Computed values

formula	symmetry	system	functional	calculated E_g [eV]	experimental value
Na4SO5	I4	-	DSH	6.39	-
calcite-type GaBO3	R-3c	on the lattice of IrBO3	LDA	3.78	-
cubic BaFeO3	Pm-3m	-	HSE06	0.00	-
ordered AlTe0.25Se0.5S0.25	P3m1	-	HSE06@PBE	1.32	-
ordered W0.5Mo0.5AsBr	P3m1	(0001) plane strained biaxially by -1%	GW (G0W0 from PBEsol)	0.85	-
C12H14N4O6Zn	P-1	at 1 gigapascals	HSE06+D3(BJ)	3.99	-
MgIn2SnAs4	Fmm2	-	SCAN	0.44	-
Ge3S2Te4	P3m1	at 2 gigapascals	r2SCAN+rVV10	0.00	-
MgScTa	I4mm	-	LDA	0.00	-
silver(I) arsenate	P-43n	-	r2SCAN+D4	0.00	band gap 1.55 eV (powder, diffuse reflectance)
Ag2BiI6In	R3	-	HSE06	2.42	-
Co2La2Mg	Cmmm	[001] axis strained uniaxially by +1.2%	PBEsol+DMFT	0.00	-
CaMn2P2	I4/mmm	(001) plane strained biaxially by -1%	HSE06	0.00	-
Cu2HgSnTe4	I-42m	+1.2% uniaxial strain along [001]	PBEsol	0.00	-
potassium metaarsenate	Immm	-	HSE06	5.17	-
LuMgSn2	P4/nmm	-	r²SCAN	0.00	-
Ge3Mo5	I4/mcm	[001] axis strained by +1.5%, remaining dimensions unchanged	r2SCAN+SOC	0.00	unstrained Ge3Mo5 (I4/mcm): band gap 0 eV (metallic, no gap)
BaBF5	Pmn21	+0.5% biaxial strain in the (001) plane	HSE06	9.81	-
Sc5SbS4Te5	P3m1	-	HSE06+D3(BJ)	0.42	-
ordered LaAs0.8Sb0.2	Immm	-	r²SCAN	0.00	-
W4NbMo5	P4/mmm	-	HSE06	0.00	-
CoCu3Nb4Ta4Ti4	P-43m	-	r²SCAN	0.00	-
Cu4ZnCdSn2S8	C2	+2% biaxial strain in the (001) plane	r²SCAN	0.28	-
CaTiF6	Fm-3m	-	r²SCAN	5.36	-